{"compound": "rhombohedral Ba3O8V2", "space_group": "R-3m", "method": "DFT-r2SCAN", "theoretical E_g^dir [eV]": 4.35, "measured": "optical gap 4.0 eV (rhombohedral, fundamental absorption boundary, optical absorption)"}
{"compound": "tetragonal O4SnZn2", "space_group": "P4_322", "method": "DFT-HSE06", "theoretical E_g^dir [eV]": 3.25, "theoretical E_gap with SO coupling [eV]": 3.25}
{"compound": "Si2ON2", "space_group": "Cmc21", "method": "DFT-HSE06", "theoretical E_g^dir [eV]": 6.61}
{"compound": "monoclinic BiCaSe4Y", "space_group": "P2/m", "method": "DFT-HSE06", "theoretical E_g^dir [eV]": 2.03, "ρ [g/cm³]": 5.38, "energy above the lowest-energy combination of other phases [meV per atom]": 21}
{"compound": "Al2S3", "space_group": "Cc", "method": "DFT-r2SCAN", "theoretical E_g^dir [eV]": 3.53, "measured": "Al2S3 (α, P61): band gap 4.1 eV (300 K)"}
{"compound": "monoclinic CuHgInTe3", "space_group": "Cc", "method": "DFT-HSE06", "theoretical E_g^dir [eV]": 0.60}
{"compound": "MgGa2SnAs4", "space_group": "I-42m", "method": "DFT-HSE06", "theoretical E_g^dir [eV]": 1.17, "theoretical E_gap with SO coupling [eV]": 1.05}
{"compound": "tetragonal LiO8Se2Y", "space_group": "I-4", "method": "DFT-HSE06", "theoretical E_g^dir [eV]": 5.75}
{"compound": "cubic double perovskite Ba2CaMoO6", "method": "DFT-HSE06", "theoretical E_g^dir [eV]": 3.53}
{"compound": "BaIn2Sb4", "space_group": "Pnma", "method": "DFT-HSE06", "theoretical E_g^dir [eV]": 0.64, "measured": "band gap 0.1 eV (approximate)"}
{"compound": "CuAlGeSe4", "space_group": "I-4", "method": "DFT-HSE06", "theoretical E_g^dir [eV]": 2.09, "theoretical E_gap with SO coupling [eV]": 1.95, "measured": "CuAlGeSe4 (tetragonal): band gap 2.34 eV"}
{"compound": "Cu8SiS6", "space_group": "Pmn21", "method": "DFT-HSE06", "theoretical E_g^dir [eV]": 1.89, "ρ [g/cm³]": 5.10, "energy above the lowest-energy combination of other phases [meV per atom]": 5, "measured": "density 5.2 g/cm³ (theoretical density from X-ray cell); Cu8SiS6 (phase matching PDF 00-039-1198, Pmn21): band gap 1.84 eV (film, photoluminescence)"}
{"compound": "cubic O7Pr2Sn2", "space_group": "Fd-3m", "method": "DFT-HSE06", "remark": "4f levels left out", "theoretical E_g^dir [eV]": 4.46, "theoretical E_gap with SO coupling [eV]": 4.45}
{"compound": "monoclinic Ca4GeN4", "space_group": "P2_1/c", "method": "DFT-HSE06", "theoretical E_g^dir [eV]": 2.46, "theoretical E_gap with SO coupling [eV]": 2.46}
{"compound": "Cu2MgGeSe4", "space_group": "I-4", "method": "DFT-HSE06", "theoretical E_g^dir [eV]": 1.26, "theoretical E_gap with SO coupling [eV]": 1.19}
{"compound": "orthorhombic Cd3S2Se", "space_group": "Cmc2_1", "method": "DFT-HSE06", "theoretical E_g^dir [eV]": 1.96, "theoretical E_gap with SO coupling [eV]": 1.90}
{"compound": "orthorhombic As2PdSr3", "space_group": "Pnma", "method": "DFT-HSE06", "theoretical E_g^dir [eV]": 0.59}
{"compound": "orthorhombic CdLi2O4Si", "space_group": "Pmn2_1", "method": "DFT-HSE06", "theoretical E_g^dir [eV]": 4.89, "theoretical E_gap with SO coupling [eV]": 4.61, "ρ [g/cm³]": 4.12, "energy above the lowest-energy combination of other phases [meV per atom]": -41}
{"compound": "tetragonal CrF4Sr", "space_group": "I4/mcm", "method": "DFT-HSE06", "theoretical E_g^dir [eV]": 4.96}
{"compound": "tetragonal Ag2HgSiTe4", "space_group": "I-42m", "method": "DFT-HSE06", "theoretical E_g^dir [eV]": 0.68, "theoretical E_gap with SO coupling [eV]": 0.44}
{"compound": "monoclinic Cu2HgSe2SnTe2", "space_group": "C2", "method": "DFT-HSE06", "theoretical E_g^dir [eV]": 0.33, "theoretical E_gap with SO coupling [eV]": 0.20}
{"compound": "tetragonal As2BeGe", "space_group": "I-42d", "method": "DFT-HSE06", "theoretical E_g^dir [eV]": 1.69, "theoretical E_gap with SO coupling [eV]": 1.17, "ρ [g/cm³]": 4.87, "energy above the lowest-energy combination of other phases [meV per atom]": -63}
{"compound": "monoclinic La2O4", "space_group": "C2/m", "method": "DFT-r2SCAN", "theoretical E_g^dir [eV]": 4.20}
{"compound": "SrSn(PO4)2", "space_group": "C2/c", "method": "DFT-HSE06", "theoretical E_g^dir [eV]": 6.09, "theoretical E_gap with SO coupling [eV]": 5.87, "ρ [g/cm³]": 4.06, "energy above the lowest-energy combination of other phases [meV per atom]": -11, "measured": "density 4.146 g/cm³ (single crystal, 298 K, X-ray density, single-crystal X-ray diffraction); SrSn(PO4)2 (phase not stated): optical gap 3.76 eV (UV absorption edge, UV-Vis absorption)"}
{"compound": "monoclinic Bi2GeO5", "space_group": "C2/m", "method": "DFT-HSE06", "theoretical E_g^dir [eV]": 4.12, "measured": "Bi2GeO5 (orthorhombic, Cmc21): optical gap 3.35 eV (powder, nanostructure, from absorption edge near 370 nm, nanosheet microflowers, UV-vis diffuse reflectance)"}
{"compound": "orthorhombic O5SrV2", "space_group": "Pmmn", "method": "DFT-HSE06", "theoretical E_g^dir [eV]": 3.33}
{"compound": "SrCu2O4", "space_group": "P4/mnc", "method": "DFT-r2SCAN", "theoretical E_g^dir [eV]": 1.78, "theoretical E_gap with SO coupling [eV]": 1.24}
{"compound": "monoclinic CuPdRbSe5", "space_group": "P2_1/m", "method": "DFT-HSE06", "theoretical E_g^dir [eV]": 1.85}
{"compound": "Cu2ZnSiTeSe3", "space_group": "Cm", "method": "DFT-HSE06", "theoretical E_g^dir [eV]": 1.38, "theoretical E_gap with SO coupling [eV]": 1.30}
{"compound": "Cd3BeTe4", "space_group": "I-42m", "method": "HSE06+D3", "theoretical E_g^dir [eV]": 2.21, "theoretical E_gap with SO coupling [eV]": 1.91, "ρ [g/cm³]": 5.95, "energy above the lowest-energy combination of other phases [meV per atom]": 17}
{"compound": "SbAsTe3", "space_group": "C2/m", "method": "DFT-HSE06", "theoretical E_g^dir [eV]": 0.64}
{"compound": "monoclinic Ga2O7Sn2", "space_group": "C2/c", "method": "DFT-HSE06", "theoretical E_g^dir [eV]": 3.34, "theoretical E_gap with SO coupling [eV]": 3.34, "ρ [g/cm³]": 5.43, "energy above the lowest-energy combination of other phases [meV per atom]": 130}